{"compound": "ZrPd5Ga", "space_group": "P4/mmm, #123", "method": "MACE-MPA-0 (machine-learned potential)", "cell volume per atom [Å³/atom]": 16.6}
{"compound": "OsO4", "space_group": "I-42m, #121", "system": "P = 4 GPa", "method": "rev-vdW-DF2", "cell volume per atom [Å³/atom]": 13.4, "experiment": "OsO4 (C2) at ambient pressure: volume = 16.43 Å³/atom (diffraction)"}
{"compound": "Ni3AgCu2Al2", "space_group": "Pmmm", "method": "PBEsol", "cell volume per atom [Å³/atom]": 12.0}
{"compound": "NaH", "space_group": "P63/mmc, #194", "method": "PBEsol+D3(BJ)", "cell volume per atom [Å³/atom]": 15.3, "experiment": "NaH (Fm-3m): volume = 14.53 Å³/atom (diffraction)"}
{"compound": "CTe2", "space_group": "Pa-3, #205", "method": "SCAN+rVV10", "cell volume per atom [Å³/atom]": 34.9}
{"compound": "GeCl2F2", "space_group": "Fdd2, #43", "method": "PET-MAD-S 1.6+D3(BJ) (machine-learned potential)", "cell volume per atom [Å³/atom]": 24.2}
{"compound": "W4Se5O3", "space_group": "Cm, #8", "method": "PET-MAD-S 1.6+D3(BJ) (machine-learned potential)", "cell volume per atom [Å³/atom]": 17.4}
{"compound": "Nb2Mo5W5", "space_group": "P2/c", "system": "+1% biaxial strain in the (001) plane", "method": "HSE06", "cell volume per atom [Å³/atom]": 16.1}